First-principles data

Cr3Ir (Pm-3m) by BEEF-vdW → mean atomic volume 13 Å³ per atom [observed: Cr3Ir (Pm-3n): volume 12.85 Å³/atom (diffraction)]
monoclinic Ag<sub>2</sub>O<sub>4</sub>SiZn (Pc), biaxially strained by -0.8% in the (001) plane by r2SCAN meta-GGA → a-axis lattice constant 5.431 angstrom, unit cell dimension b 5.414 angstrom, c-axis length 8.817 angstrom, mass density 5.993 g/cm^3, mean nearest-neighbour distance 1.848 angstrom, minimum first-shell coordination distance d<sub>min</sub> of Si 1.633 angstrom [observed: Ag2O4SiZn (Pc): a = 5.42 Å (powder X-ray diffraction, on the paper's own axes)]
rhombohedral MoNb<sub>2</sub>V<sub>3</sub> (R-3m), (0001) plane strained biaxially by -3%, remaining dimensions unchanged by r2SCAN meta-GGA → mean nearest-neighbour distance 2.633 angstrom, minimum first-shell coordination distance d<sub>min</sub> of Nb 2.916 angstrom, largest Nb–ligand distance in the first coordination shell 3.076 angstrom
monoclinic Br<sub>2</sub>Pb<sub>3</sub>Te<sub>2</sub> (C2/m), biaxially strained by -1.5% in the (001) plane by HSE06 hybrid DFT → calculated E<sub>g</sub> (direct) 1.664 eV, median energy of optical transitions 3.545 eV
triclinic C<sub>10</sub>H<sub>14</sub>O<sub>4</sub>Pt (P-1), pressure: 4 GPa by HISS → calculated band gap 3.9 eV
tetragonal NiP<sub>2</sub>Si (P-4m2), biaxially strained by +1% in the (001) plane by DFT-LDA → average DOS within approximately ±0.2 eV of the Fermi level 0.413 states/eV per atom, average Fermi velocity 5.384 10⁵ m/s, strain energy 1.012 meV atom⁻¹, average of the two in-plane principal stresses (tension taken as positive) 0.869 GPa
monoclinic C<sub>4</sub>H<sub>7</sub>I<sub>2</sub>NTe<sub>2</sub> (Cc), under uniaxial strain of +2.4% in the [001] direction by HSE06 hybrid DFT → a-axis lattice constant 18.88 angstrom, unit cell dimension b 6.429 angstrom, c-axis length 13.92 angstrom, mass density 3.096 g/cm^3, mean nearest-neighbour distance 1.479 angstrom, minimum first-shell coordination distance d<sub>min</sub> of I 2.776 angstrom
orthorhombic AlBN<sub>2</sub> (Pca2<sub>1</sub>) by GLLB-SC → harmonic average of the effective mass of holes over crystal directions 0.689 m_e